DFT results

Experiment gives HfN (Fm-3m) a band gap of 0 eV (a metal, no gap). Calculations on HfN in P$\bar{6}$2m, hexagonal with PBEsol yield a calculated electronic band gap of 0.00 eV.

With LDA, we obtain for TiRuRhSn in F$\bar{4}$3m, cubic a lowest optical-branch frequency at the BZ center (negative for an imaginary mode) of 131.1 cm⁻¹.

With vdW-DF3-opt2, we obtain for InGaTe in P3m1 (-1% uniaxial strain along [0001]) an average volume per atom of 28.0 Å3/atom.

Measurements on unstrained HgSe (F-43m) find a highest zone-centre phonon of 133 cm⁻¹ (90 K, Raman scattering). Calculations on zinc-blende HgSe in F-43m (-1% biaxial strain in the (111) plane) with PBEsol (remark: without LO-TO splitting) yield a highest phonon wavenumber at q = 0 (without LO–TO splitting) of 127 cm⁻¹.

With PBEsol, we obtain for SrCaRu$_{2}$Ge$_{2}$ in P4mm, tetragonal a calculated electronic band gap of 0.00 eV.

Calculations on Sr$_{2}$SiF$_{8}$ in C2/m, monoclinic (uniaxial ε_[001] = +3%, ε$_{⊥}$ = 0) with HSE06 yield a lowest optical-branch frequency at the BZ center (negative for an imaginary mode) of 82.69 cm⁻¹.

Calculations on full-Heusler NbNi$_{2}$Sn with PET-OMat-S (machine-learned potential) yield a formation energy from the elements of -0.21 eV/atom.

With r2SCAN, we obtain for Sc$_{4}$GeO$_{8}$ in C2/m, monoclinic a volumetric mass density of 4.073 g/cm3, a mean nearest-neighbor separation of 1.967 Å, an a of 12.18 Å, a cell parameter along the b axis of 3.094 Å, a c-axis lattice parameter of 9.902 Å and a β (conventional cell) of 123.8 degrees.

With r2SCAN, we obtain for Au$_{3}$Ag in Fmmm, orthorhombic an average volume per atom of 17.4 Å3/atom.

Measurements on unstrained Fe3O4 (Fd-3m) find a volume of 10.56 Å³/atom (diffraction). Calculations on inverse spinel Fe$_{3}$O$_{4}$ (+1.5% uniaxial deformation along [001]) with HSE06 yield an average volume per atom of 10.8 Å3/atom.

Calculations on MgPb2I6 in C2/m with HSE06+D3(BJ) yield a lowest optical-branch frequency at the BZ center (negative for an imaginary mode) of 11.68 cm⁻¹.

With HSE06, we obtain for monoclinic SrCaY₂Au₄Zn₄ in #12 (biaxially strained by +1.2% in the (001) plane) an energy relative to the unstrained structure of 1.827 meV atom⁻¹ and an average in-plane stress (σ$_{xx}$ + σ$_{yy}$)/2 (tensile > 0) of 1.106 GPa.

Calculations on KLaSeTe in R3m with PBEsol yield a second-order elastic constant C$_{13}$ of 19.04 GPa, a second-order elastic constant C$_{33}$ of 42.40 GPa, a second-order elastic constant C$_{44}$ of 18.63 GPa, a ν (Hill average) of 0.255, a longitudinal wave velocity of the polycrystalline aggregate of 3.411 km s⁻¹ and a transverse sound velocity v$_{t}$ of the polycrystalline aggregate of 1.956 km s⁻¹.

Calculations on TiIrRhIn in I$\bar{4}$m2, tetragonal with PBEsol yield a second-order elastic constant C$_{13}$ of 177.3 GPa, a second-order elastic constant C$_{33}$ of 314.2 GPa, a second-order elastic constant C$_{44}$ of 106.8 GPa, a ν (Hill average) of 0.316, a longitudinal wave velocity of the polycrystalline aggregate of 5.218 km s⁻¹ and a transverse sound velocity v$_{t}$ of the polycrystalline aggregate of 2.708 km s⁻¹.

Calculations on Zr$_{3}$S$_{3}$Se$_{2}$Te in P3m1, trigonal with HSE06+D3(BJ) yield an average volume per atom of 23.2 Å3/atom.

With PBEsol, we obtain for monoclinic Cd₃AsBr₂Cl in Pm (using the Cd₃SbBr₂Cl cell parameters) a mean nearest-neighbor separation of 2.618 Å and an average As-site bond length (4 nearest neighbors) of 2.593 Å.